When monoclinic Y<sub>2</sub>MgZrO<sub>6</sub> (P2<sub>1</sub>/c) (evaluated at temperature T = 600 K) is calculated with r²SCAN, the lattice thermal conductivity (a) is 2.0 W/(m K), the lattice thermal conductivity (b) is 2.0 W/(m K) and the lattice thermal conductivity (c) is 1.9 W/(m K).
We ran r2SCAN+U on brownmillerite-type Ca<sub>2</sub>MnGaO<sub>5</sub> (Pnma) (evaluated at temperature T = 600 K) and found that its lattice thermal conductivity is 2.4 W/(m K), its isotopically pure lattice thermal conductivity is 2.4 W/(m K), its lattice thermal conductivity in 100 nm grains is 2.2 W/(m K), its lattice thermal diffusivity is 0.74 mm²/s, its isochoric heat capacity is 3.17 MJ/(m³ K) and its heat capacity weighted anharmonic linewidth percent of frequency is 6.4.
When NdB3O6 (C2/c) (at 300 K) is calculated with r²SCAN, the lattice thermal conductivity is 5.9 W/(m K), the isotopically pure lattice thermal conductivity is 6.1 W/(m K), the lattice thermal conductivity in 100 nm grains is 4.7 W/(m K), the lattice thermal diffusivity is 2.6 mm²/s, the isochoric heat capacity is 2.32 MJ/(m³ K) and the heat capacity weighted anharmonic linewidth percent of frequency is 1.6.
We ran r2SCAN+U on triclinic La<sub>4</sub>Co<sub>3</sub>MnO<sub>12</sub> (P-1) (evaluated at temperature T = 300 K) and found that its lattice thermal conductivity is 3.9 W/(m K), its isotopically pure lattice thermal conductivity is 3.9 W/(m K), its lattice thermal conductivity in 100 nm grains is 3.0 W/(m K), its lattice thermal diffusivity is 1.3 mm²/s, its isochoric heat capacity is 2.88 MJ/(m³ K) and its heat capacity weighted anharmonic linewidth percent of frequency is 2.7.
We ran r²SCAN on tetragonal ErBi<sub>2</sub>O<sub>4</sub>I (P4/mmm) (evaluated at temperature T = 300 K) and found that its lattice thermal conductivity is 5.3 W/(m K), its isotopically pure lattice thermal conductivity is 5.3 W/(m K), its lattice thermal conductivity in 100 nm grains is 4.0 W/(m K), its lattice thermal diffusivity is 2.7 mm²/s, its isochoric heat capacity is 1.95 MJ/(m³ K) and its heat capacity weighted anharmonic linewidth percent of frequency is 3.2.
We ran r²SCAN on maleevite (BaSi<sub>2</sub>B<sub>2</sub>O<sub>8</sub>) (evaluated at temperature T = 600 K) and found that its lattice thermal conductivity (a) is 2.2 W/(m K), its lattice thermal conductivity (b) is 3.6 W/(m K) and its lattice thermal conductivity (c) is 2.5 W/(m K).
We ran r2SCAN+rVV10 on trigonal KMgIrCl<sub>6</sub> (P-31c) (evaluated at temperature T = 300 K) and found that its lattice thermal conductivity is 1.2 W/(m K), its isotopically pure lattice thermal conductivity is 1.2 W/(m K), its lattice thermal conductivity in 100 nm grains is 0.99 W/(m K), its lattice thermal diffusivity is 0.82 mm²/s, its isochoric heat capacity is 1.47 MJ/(m³ K) and its heat capacity weighted anharmonic linewidth percent of frequency is 3.3.
When hexagonal La<sub>4</sub>MnOS<sub>6</sub> (P6<sub>3</sub>mc) (evaluated at temperature T = 300 K) is calculated with r²SCAN, the lattice thermal conductivity (a) is 0.52 W/(m K), the lattice thermal conductivity (b) is 0.52 W/(m K) and the lattice thermal conductivity (c) is 0.73 W/(m K).
We ran r²SCAN on pyroxene-type BiGaO<sub>3</sub> (evaluated at temperature T = 300 K) and found that its lattice thermal conductivity (a) is 4.0 W/(m K), its lattice thermal conductivity (b) is 3.1 W/(m K) and its lattice thermal conductivity (c) is 1.9 W/(m K).
We ran r²SCAN on hexagonal La<sub>3</sub>AgSiSe<sub>7</sub> (P6<sub>3</sub>) (evaluated at temperature T = 300 K) and found that its lattice thermal conductivity (a) is 1.2 W/(m K), its lattice thermal conductivity (b) is 1.2 W/(m K) and its lattice thermal conductivity (c) is 2.0 W/(m K).
When double perovskite Eu<sub>2</sub>HoTaO<sub>6</sub> (evaluated at temperature T = 600 K) is calculated with r²SCAN, the lattice thermal conductivity is 2.1 W/(m K), the isotopically pure lattice thermal conductivity is 2.2 W/(m K), the lattice thermal conductivity in 100 nm grains is 1.8 W/(m K), the lattice thermal diffusivity is 0.76 mm²/s, the isochoric heat capacity is 2.84 MJ/(m³ K) and the heat capacity weighted anharmonic linewidth percent of frequency is 6.5.
We ran r²SCAN on tetragonal Zn<sub>2</sub>PtO<sub>4</sub> (P4<sub>3</sub>22) (evaluated at temperature T = 600 K) and found that its lattice thermal conductivity is 8.9 W/(m K), its isotopically pure lattice thermal conductivity is 9.0 W/(m K), its lattice thermal conductivity in 100 nm grains is 4.4 W/(m K), its lattice thermal diffusivity is 2.6 mm²/s, its isochoric heat capacity is 3.46 MJ/(m³ K) and its heat capacity weighted anharmonic linewidth percent of frequency is 3.2.
We ran r2SCAN+U on monoclinic BiCoO(PO<sub>4</sub>) (P2<sub>1</sub>/c) (evaluated at temperature T = 600 K) and found that its lattice thermal conductivity (a) is 1.4 W/(m K), its lattice thermal conductivity (b) is 1.3 W/(m K) and its lattice thermal conductivity (c) is 1.4 W/(m K).
When monoclinic CrW<sub>2</sub>Te<sub>2</sub>Se<sub>4</sub> (Pc) (evaluated at temperature T = 300 K) is calculated with r2SCAN+rVV10 (remark: metallic, and in good metals electrons carry most of the heat; the lattice part leaves out scattering by electrons, so may be too high), the lattice thermal conductivity (a) is 1.2 W/(m K), the lattice thermal conductivity (b) is 32 W/(m K) and the lattice thermal conductivity (c) is 32 W/(m K).
We ran r2SCAN+rVV10 on Sr2Ca3As4 (P21/c) (at 300 K) and found that its lattice thermal conductivity is 1.6 W/(m K), its isotopically pure lattice thermal conductivity is 1.6 W/(m K), its lattice thermal conductivity in 100 nm grains is 1.3 W/(m K), its lattice thermal diffusivity is 1.1 mm²/s, its isochoric heat capacity is 1.50 MJ/(m³ K) and its heat capacity weighted anharmonic linewidth percent of frequency is 1.8.
We ran r2SCAN+rVV10 on orthorhombic Ba<sub>2</sub>TmInSe<sub>5</sub> (Cmc2<sub>1</sub>) (evaluated at temperature T = 300 K) and found that its lattice thermal conductivity is 1.8 W/(m K), its isotopically pure lattice thermal conductivity is 1.8 W/(m K), its lattice thermal conductivity in 100 nm grains is 1.3 W/(m K), its lattice thermal diffusivity is 1.3 mm²/s, its isochoric heat capacity is 1.37 MJ/(m³ K) and its heat capacity weighted anharmonic linewidth percent of frequency is 1.4.
When triclinic RbNa<sub>5</sub>Be<sub>8</sub>O<sub>11</sub> (P-1) (evaluated at temperature T = 300 K) is calculated with r²SCAN, the lattice thermal conductivity is 1.4 W/(m K), the isotopically pure lattice thermal conductivity is 1.4 W/(m K), the lattice thermal conductivity in 100 nm grains is 1.4 W/(m K), the lattice thermal diffusivity is 0.56 mm²/s, the isochoric heat capacity is 2.56 MJ/(m³ K) and the heat capacity weighted anharmonic linewidth percent of frequency is 5.4.
We ran r2SCAN+rVV10 on trigonal InGeTe<sub>3</sub> (P-31m) (evaluated at temperature T = 300 K) and found that its lattice thermal conductivity (a) is 2.2 W/(m K), its lattice thermal conductivity (b) is 2.2 W/(m K) and its lattice thermal conductivity (c) is 0.75 W/(m K). Experimentally, InGeTe3 (R-3) has a thermal conductivity of 0.75 W/(m K) (polycrystal, 95% dense, 295 K, laser flash) and a thermal conductivity of 0.78 W/(m K) (polycrystal, 295 K, laser flash with Dulong-Petit heat capacity).
We ran r²SCAN on alpha-BP<sub>3</sub>N<sub>6</sub> (evaluated at temperature T = 600 K) and found that its lattice thermal conductivity is 30 W/(m K), its isotopically pure lattice thermal conductivity is 30 W/(m K), its lattice thermal conductivity in 100 nm grains is 15 W/(m K), its lattice thermal diffusivity is 8.7 mm²/s, its isochoric heat capacity is 3.41 MJ/(m³ K) and its heat capacity weighted anharmonic linewidth percent of frequency is 0.75.
We ran r2SCAN+rVV10 on tetragonal CaIn<sub>2</sub>Te<sub>4</sub> (I422) (evaluated at temperature T = 300 K) and found that its lattice thermal conductivity is 0.63 W/(m K), its isotopically pure lattice thermal conductivity is 0.63 W/(m K), its lattice thermal conductivity in 100 nm grains is 0.56 W/(m K), its lattice thermal diffusivity is 0.52 mm²/s, its isochoric heat capacity is 1.20 MJ/(m³ K) and its heat capacity weighted anharmonic linewidth percent of frequency is 7.9.
We ran r²SCAN on triclinic Ba<sub>2</sub>UO<sub>2</sub>(PO<sub>4</sub>)<sub>2</sub> (P-1) (evaluated at temperature T = 300 K) and found that its lattice thermal conductivity is 1.1 W/(m K), its isotopically pure lattice thermal conductivity is 1.1 W/(m K), its lattice thermal conductivity in 100 nm grains is 0.93 W/(m K), its lattice thermal diffusivity is 0.61 mm²/s, its isochoric heat capacity is 1.85 MJ/(m³ K) and its heat capacity weighted anharmonic linewidth percent of frequency is 4.1.
When monoclinic aluminum sulfide (Cc) (evaluated at temperature T = 600 K) is calculated with r²SCAN, the lattice thermal conductivity is 5.5 W/(m K), the isotopically pure lattice thermal conductivity is 5.5 W/(m K), the lattice thermal conductivity in 100 nm grains is 3.8 W/(m K), the lattice thermal diffusivity is 3.1 mm²/s, the isochoric heat capacity is 1.81 MJ/(m³ K) and the heat capacity weighted anharmonic linewidth percent of frequency is 1.8.
We ran r2SCAN+rVV10 on orthorhombic CsSmMnSe<sub>3</sub> (Cmcm) (evaluated at temperature T = 300 K) and found that its lattice thermal conductivity (a) is 2.3 W/(m K), its lattice thermal conductivity (b) is 0.66 W/(m K) and its lattice thermal conductivity (c) is 1.3 W/(m K).
When rhombohedral CdInSbS (R3m) (evaluated at temperature T = 300 K) is calculated with r2SCAN+rVV10, the lattice thermal conductivity (a) is 7.1 W/(m K), the lattice thermal conductivity (b) is 7.1 W/(m K) and the lattice thermal conductivity (c) is 6.5 W/(m K).